DFT results

wurtzite CdS, (0001) biaxial strain, ε = -2.4% by LDA -> energy relative to the unstrained cell 8.844 meV/atom, mean in-plane stress, positive in tension -2.442 GPa
PbPTe3, sheet by PET-OMAD-S (machine-learned potential) -> mean in-plane Young's modulus of the sheet 13.64 N/m
MgOSSr (R3m), under an applied pressure of 12 GPa by PBE (remark: doubtful) -> mean electron effective mass 0.36 m_e
W4MoN5 (P-6m2), -0.8% biaxial strain in the (0001) plane by PBEsol -> strain normal to the (0001) plane 0.581 %
GaHgSSe (R3m), lattice parameters set to InGaSSe values by r2SCAN+D3(BJ) -> mean distance to the nearest neighbour 2.505 Å, mean distance from the Hg site to its 4 nearest neighbours 2.603 Å
TiO2(B) (C2/m) by PBE -> calculated smallest direct gap 3.027 eV; vs experimental value: TiO2 (anatase, I41/amd): smallest direct gap = 3.5 eV
Ba2LaMnO5 (P21) by PBE+U -> largest spin moment on one atom 3.760 μB
AlCNZr (P4/mmm), +1.5% biaxial strain parallel to (001), zero out-of-plane strain by PBEsol -> density of states within about 0.2 eV of the Fermi level 0.250 states/eV per atom, energy relative to the unstrained cell 8.771 meV/atom, mean in-plane stress, positive in tension 8.366 GPa
MoSTe (R3m), +3% biaxial strain in the (0001) plane, other dimensions held by r2SCAN -> calculated smallest direct gap 1.273 eV
CFKO3Sr (P-6m2), lattice parameters set to KCaCO3F values by PBE (remark: doubtful) -> hole mass (harmonic mean over directions) 1.793 m_e
Co5IrMoTa (Amm2), (001) biaxial strain, ε = +3% by PBEsol -> net magnetic moment 0.23 μB/atom
CdZn6O7 (C2/m) by LDA -> formation energy -1.77 eV/atom
InAlAsP (Pmm2) by rSCAN -> calculated band gap 1.48 eV
cubic Ag2O (Pn-3m) by PET-OMat-S (machine-learned potential) (remark: without LO-TO splitting) -> highest zone-center phonon frequency 515 cm-1; vs experimental value: highest zone-centre phonon = 540 cm⁻¹ (powder, 300 K, far-infrared absorption)
anduoite (As2Ru) by PBE -> elastic Debye temperature 460.6 K
C3GeSn4 (Amm2) by PET-OMAD-S (machine-learned potential) -> formation energy 0.77 eV/atom
Ruddlesden–Popper Li2Nb2O7Sr (I4/mmm), uniaxial strain ∥ [001]: +1.5% by HSE06@PBE -> calculated band gap 3.48 eV
cotunnite-type H2Sr (Pnma), -3.6% biaxial strain parallel to (001), zero out-of-plane strain by PBE (remark: without LO-TO splitting) -> highest zone-center phonon frequency 1102 cm-1
Al4GaP5 (I-4) by AM05 (remark: doubtful) -> mean electron effective mass 0.33 m_e
N3Nb2Si (P-3m1) by PET-OMat-S (machine-learned potential) -> formation energy -0.68 eV/atom
Cu2ClI (P3m1) by PBEsol -> hole mass (harmonic mean over directions) 0.437 m_e
N5Ta3Ti2 (R-3m), under an applied pressure of 20 GPa by r2SCAN -> density of states within about 0.2 eV of the Fermi level 0.406 states/eV per atom
Hf3Ni2Si3 (Cmcm), (001) biaxial strain, ε = +1.5% by PBE+SOC -> density of states within about 0.4 eV of the Fermi level 0.473 states/eV per atom
MnS (R-3m), (0001) biaxial strain, ε = +1.2% by LDA -> mean electron effective mass 0.78 m_e
AlGa4P5 (I-4m2) by PBE -> bulk modulus 78 GPa
α-AlC2Ti3 by r2SCAN -> lattice constant a 3.072 Å, lattice constant c 18.63 Å, density 4.244 g/cm³, mean distance to the nearest neighbour 2.232 Å; vs experimental value: a = 3.07, c = 18.58 Å (polycrystal), density = 4.2 g/cm³ (312 MAX phase)
wurtzite GaN (P63mc) by LDA -> volume 11.2 Å³/atom; vs experimental value: volume = 11.52 Å³/atom (diffraction)
half-Heusler FeSbTa by PBEsol -> lowest optical phonon at the zone centre (negative if imaginary) 184.2 cm⁻¹, mean electronic relative permittivity 20.99, long-wavelength refractive index (mean over directions) 4.581, birefringence (extraordinary less ordinary index) 0.000
CdHg2Zn2S5 (Imm2), +1.5% biaxial strain in the (010) plane by PET-MAD-S 1.6 (machine-learned potential) -> energy relative to the unstrained cell 3.061 meV/atom, mean in-plane stress, positive in tension 1.406 GPa
Co2Ge2Th (P4/nmm) by SevenNet-0 (machine-learned potential) -> formation energy -0.65 eV/atom
F6GePt (R-3m) by PBE -> volume 17.8 Å³/atom
monoclinic AlGaO3 (C2/m), (001) biaxial strain, ε = +0.75% by PBEsol (remark: doubtful) -> mean in-plane stress, positive in tension 2.865 GPa